r2SCAN run on BeSnPSb [Cc] finished: a-axis length = 8.136 Å, cell length b = 8.130 Å, c = 6.983 Å, density ρ = 4.922 g/cm^3, mean nearest-neighbour (NN) spacing = 2.351 Å, conventional-cell β = 125.0 deg
AM05 run on Au2CdGeSe2Te2 [Fmm2] (remark: doubtful: it includes the strain energy of another functional's geometry) finished: ΔEf = -0.12 eV atom⁻¹
r2SCAN run on MgLaNi2P2 [No. 164] (remark: without LO-TO splitting) finished: highest-frequency Γ mode without LO–TO splitting = 312 cm^-1
PET-OMat-S (machine-learned potential) run on WSn2S4Se2 [No. 1], Cm order (remark: doubtful: it includes the strain energy of another functional's geometry) finished: energy per atom referenced to the C2/m atomic arrangement = -8.932 meV/atom
SevenNet-l3i5 (machine-learned potential) run on K2UO4 [Cmmm] finished: cell volume per atom = 21.8 Å³ per atom; vs experimental value: K2UO4 (I4/mmm): volume = 17.62 Å³/atom (diffraction)
HSE06 run on Bi3SbO2S4 [Cm] finished: calculated E_gap = 2.02 eV
PET-OMat-S (machine-learned potential) run on AgNiSn [No. 216] (remark: without LO-TO splitting) finished: highest-frequency Γ mode without LO–TO splitting = 200 cm^-1
BEEF-vdW run on CrMo2SiN2 [No. 99] finished: cell volume per atom = 11.1 Å³ per atom
PBEsol run on Hf2Zr3N4 [P-3m1], at 12 GPa finished: cell volume per atom = 12.3 Å³ per atom
HSE06 run on HgAl2Te4 [No. 111] finished: calculated min. direct gap = 1.593 eV, VRH shear modulus G = 17.76 GPa, VRH-averaged elastic modulus E = 45.15 GPa, second-order elastic constant C11 = 51.13 GPa, second-order elastic constant C12 = 33.50 GPa, second-order elastic constant C13 = 21.58 GPa
HSE06+D3 run on C6H17SbN2O5 [No. 2] finished: calculated min. direct gap = 4.232 eV, reciprocal of the direction-averaged inverse hole effective mass = 7.441 m0
SevenNet-0 (machine-learned potential) run on GdAuOS [No. 67] finished: VRH shear modulus G = 30.03 GPa, VRH-averaged elastic modulus E = 80.46 GPa, Poisson's ratio (Voigt–Reuss–Hill average) = 0.340, polycrystalline longitudinal elastic wave velocity vl = 3.671 km/s, transverse elastic wave velocity in the polycrystal = 1.809 km/s, θD from elastic constants = 229.9 K
HSE06+D3(BJ) run on 2H-NbS2 [P63/mmc] finished: ΔEf = -1.25 eV atom⁻¹; vs experimental value: NbS2 (phase not stated): formation enthalpy = -356 kJ/mol (298.15 K)
PBEsol run on Sc3Au2In [No. 123] finished: ΔEf = -0.72 eV atom⁻¹
MACE-MPA-0 (machine-learned potential) run on Ca5Bi2OSe [No. 123] finished: second-order elastic constant C44 = 28.91 GPa, Poisson's ratio (Voigt–Reuss–Hill average) = 0.197, polycrystalline longitudinal elastic wave velocity vl = 4.105 km/s, transverse elastic wave velocity in the polycrystal = 2.522 km/s, θD from elastic constants = 273.1 K
PET-MAD-S 1.6 (machine-learned potential) run on Ag5F4I [No. 87] finished: min. optical phonon freq. at Γ (imag. as negative) = -36.98 cm^-1
PBEsol run on Ru2P2SeS [P-1], P-1 order with 36% unlike pairs finished: cell volume per atom = 15.4 Å³ per atom
PBEsol run on Ta2W6NbCr [No. 38] finished: ΔEf = -0.02 eV atom⁻¹
rVV10 run on C28H22O2S4 [No. 14], at 2 GPa finished: electron band mass = 1.92 m0
PET-MAD-S 1.6 (machine-learned potential) run on Pd3Bi2Se2 [No. 12], +1.5% uniaxial strain along [001] finished: elastic strain energy = 0.559 meV/atom, uniaxial stress (tension positive) = 0.529 GPa
HSE06 run on Ti2SiGeO8 [No. 51] finished: calculated min. direct gap = 2.843 eV
HSE06 run on Na4AgI5 [No. 166] finished: cell volume per atom = 33.0 Å³ per atom
PBEsol run on ZrTiPt2Si2 [No. 160] finished: min. optical phonon freq. at Γ (imag. as negative) = 87.63 cm^-1
HSE06 run on Sc3GaN4 [No. 187] finished: calculated min. direct gap = 2.455 eV